Simulation summary

According to HSE06 hybrid DFT, tetragonal ordered Cd₀.₅Zn₀.₅Te [I4̄2d] has a computed band gap of 1.79 eV. According to r2SCAN meta-GGA, orthorhombic Nd₂CuO₄ (neodymium cuprate) [Cmce] has a volume of 13.1 Å³/atom. Experiment gives Nd2CuO4 (I4/mmm) a volume of 13.45 Å³/atom (20 K, diffraction). At the PBEsol+U+V (U and V by linear response) level, CoP2O6 [C2] shows a largest moment of an atom by PBEsol+U+V of 2.55 μB. At the r2SCAN meta-GGA level, hexagonal GdPt₃B₂ [P6/mmm] shows a density of 14.94 g/cm³, an energy above competing phases of 208 meV/atom, a cohesive energy of 6.18 eV/atom and a states at Fermi level of 0.40 per eV per atom.